First-principles data

- zinc-blende AlP: HSE theoretical minimum vertical band gap 4.209 eV; vs lab value: smallest direct gap 3.6 eV (298 K, at zone centre)
- Ti3Mo5CN7 (Cm, #8): GGA-PBE formation energy -0.79 eV per atom
- CsYTi2O6 (P4/mmm): PET-OMat-S (machine-learned potential) atomic volume 12.5 A^3/atom
- Heusler MnFe2Al (Fm-3m): r²SCAN (remark: not the ground state) magnetic moment 1.53 μB per atom; vs lab value: saturation moment per atom 0.395 μB (magnetization)
- GaN, biaxial ε∥ = +1.2%, (0001) plane: r²SCAN ΔE vs. the undeformed cell 4.396 meV atom⁻¹, average in-plane stress (σxx + σyy)/2 (tensile > 0) 5.190 GPa
- LaFeO3 (R-3c, #167), treated as non-magnetic: DFT-LDA (remark: doubtful: it includes the strain energy of another functional's geometry) total energy with respect to the ferromagnetically initialised solution 539.6 meV per Fe atom
- Pt2AuAg (P2/m, #10), biaxial ε∥ = +0.75%, (001) plane: PET-OMat-S (machine-learned potential) ΔE vs. the undeformed cell 1.626 meV atom⁻¹, average in-plane stress (σxx + σyy)/2 (tensile > 0) 2.050 GPa
- GaTe, sheet: r²SCAN (remark: doubtful: it includes the strain energy of another functional's geometry) formation energy -0.43 eV per atom
- HfMn (P-6m2, #187): revPBE (remark: not the ground state) DOS within ~0.2 eV of EF 0.912 states/eV per atom, Fermi velocity averaged over the Fermi surface 2.834 10⁵ m/s, spin polarization near the Fermi level -11.40 %, largest atomic spin magnetic moment 3.106 Bohr magnetons
- ordered Ga2.5Al2.5C3N (P3m1, #156): PET-OMat-S (machine-learned potential) formation energy -0.05 eV per atom
- TaSSe (P63mc, #186), at a pressure of 1 GPa: DFT-LDA DOS within ~0.2 eV of EF 0.828 states/eV per atom
- NaCuH2O2 (C2, #5): r²SCAN conduction-band effective mass 1.05 m₀
- IrPd3Si4 (P4mm, #99): GGA-PBE DOS within ~0.2 eV of EF 0.208 states/eV per atom
- Ti8N5 (P-4m2, #115), biaxial ε∥ = -0.75%, (100) plane: GGA-PBEsol atomic volume 11.2 A^3/atom
- CoBi2VO6 (C2/c): r²SCAN magnetic moment 0.40 μB per atom
- α-cristobalite SiO2: r²SCAN theoretical minimum vertical band gap 6.345 eV; vs lab value: SiO2 (P42/mnm): optical gap 8.75 eV (single crystal, 290 K, optical absorption threshold)
- Na2VMn2O7 (P-1): PBE+U atomic volume 12.2 A^3/atom
- LiFeAs (P4/nmm), +1.5% uniaxial strain along [001]: LAK theoretical electronic band gap 0.00 eV
- TiMoSi4 (F222, #22), uniaxially strained by -1% along [100]: GGA-PBEsol atomic volume 13.4 A^3/atom
- LiAu (R-3m, #166): GGA-PBE density ρ 10.43 g/cm3, mean nearest-neighbor separation 2.743 Å, length of lattice vector a 2.955 Å, c-axis lattice parameter 12.88 Å, minimum distance from Au to any other atom 2.743 Å
- GeBi2Te4 (R-3m): GGA-PBE formation energy -0.01 eV per atom; vs lab value: formation enthalpy -114 kJ/mol
- ScAlO3 (R-3c), at 5 GPa: PBEsol0 theoretical minimum vertical band gap 6.572 eV
- Hf4VCN4 (R3m): SevenNet-l3i5 (machine-learned potential) G_VRH 107.6 GPa, Hill Young's modulus EH 282.4 GPa, elastic constant C11 395.7 GPa, elastic constant C12 193.6 GPa, elastic constant C13 179.5 GPa, elastic constant C33 366.1 GPa
- B2 RuSc (Pm-3m, #221): GGA-PBEsol (remark: without LO-TO splitting) maximum zone-center phonon frequency (no LO-TO splitting) 220 cm^-1